DFT results

GGA-PBEsol run on MgZnSnGeO6 (R3) finished: formation energy = -1.93 eV/atom
GGA-PBE run on potassium chloride finished: crystallographic density Dx = 1.904 g/cc, average nearest-neighbour interatomic distance = 3.192 Å, unit-cell parameter a = 6.383 Å, average distance from the K site to its 6 nearest neighbors = 3.192 Å [experimental value: density 1.99 g/cm³ (sylvine, cubic), a = 6.29 Å (298 K)]